Calculations on TiNi6P4 in P-6m2 with GGA-PBEsol yield a volume of 11.4 Å3/atom.

With DFT-LDA, we obtain for B1 AlN a volume of 8.1 Å3/atom. When AlN (P63mc) is measured, the volume is 10.43 Å³/atom (diffraction).

With vdW-DF3-opt2, we obtain for Pt6InGe in I-42m a volume of 15.8 Å3/atom.

Calculations on Hg4Se3Te in R3m with SG4 yield a volume of 30.4 Å3/atom.